DFT results

When a Sn_In center in LaInAl in P31m (sublattice concentration 1/9) is calculated with r2SCAN, the lattice parameter a is 7.746 Å, the unit-cell parameter c is 4.562 Å, the mean distance between the dopant and its 4 nearest neighbours is 3.013 Å and the lattice volume change on a per-atom basis is -0.003 %.
When a Pb_Na center (site 1 of 2) in Na2LiIrCl6 in R3 (sublattice concentration 1/8) is calculated with r2SCAN, the net spin magnetic moment per cell is 1 μ_B and the highest spin magnetic moment among all atomic sites is 0.197 μ_B.
When a neutral S-on-Sn antisite (next to 2 S and 4 Te) in Sn3Ge3STe5 in P1 (24-atom cell, from the pure elements) is calculated with AM05 (remark: doubtful: it includes the strain energy of another functional's geometry), the formation energy E_f is 1.36 eV.
When a two-dimensional structure of alpha-tin(II) selenide (1 monolayer) is calculated with LDA, the E_vac − E_VBM is 4.75 eV. Measurements on SnSe (orthorhombic (GeS-type, Pnma)) find an ionisation energy of 4.92 eV ((100) face, XPS secondary cut-off).
When a (100)-cut slab of YMnFeGe2 (ca. 8 Å thick, outermost manganese exchanged for rhenium) is calculated with PBEsol, the mean NN distance is 2.490 Å, the vertical distance between the top and bottom atoms is 6.826 Å and the shortest interatomic distance between a substituted site and the remainder of the film is 2.389 Å.
When a (001) slab of Ba2MoO4 in I4/mmm (film thickness 20.2 Å) is calculated with HSE06, the computed energy band gap is 0.00 eV.
When a Vac_Ag[0] center in AgVF6 in C2/m (32 atoms per supercell, pure elements as reference) is calculated with r2SCAN (remark: doubtful: it includes the strain energy of another functional's geometry), the formation energy E_f is 2.03 eV.
We ran SOGGA on a H_i[0] center in BaCaZnIn in F-43m (32-atom host supercell) and found that its DOS near E_F (about ±0.4 eV) is 0.703 states/eV per atom.
When ScCu2Si in Cmcm is calculated with PBEsol, the DOS near E_F (about ±0.4 eV) is 0.441 states/eV per atom.
We ran r2SCAN on a (110) slab of barium silicofluoride (BaSiF6) in Fm-3m (film thickness 6.0 Å) and found that its surface formation energy is 0.47 J m⁻².
We ran rVV10 on NbCo2Te3 in P21/m and found that its minimum optical phonon frequency ω_min at the Γ point (imaginary modes negative) is 49.29 1/cm.
When a V_Ru[0] center (next to 6 Co, 1 Nb, 2 Ru and 3 Ta) in Ta2NbRu4Co5 in Pm (24-atom host supercell) is calculated with r2SCAN, the DOS near E_F (about ±0.4 eV) is 1.044 states/eV per atom.
We ran vdW-DF2 on SrCa2Pt9 in R-3m and found that its DOS near E_F (about ±0.4 eV) is 0.575 states/eV per atom.
We ran PBEsol+SOC on a (100) slab of uranium boron carbide (UBC) in Cmcm (film thickness 3.6 Å) and found that its DOS near E_F (about ±0.2 eV) is 2.101 states/eV per atom.
We ran r2SCAN+SOC on KIrF6 in R-3m and found that its net magnetization is 0.23 μB per atom.
We ran r2SCAN on a Bi_Sn center (next to 3 S and 3 Te) in SnGe2STe2 in Pm (sublattice concentration 1/4) and found that its lattice parameter a is 7.383 Å, its lattice constant b is 4.137 Å, its unit-cell parameter c is 11.08 Å, its mean distance between the dopant and its 6 nearest neighbours is 3.196 Å and its lattice volume change on a per-atom basis is -1.209 %.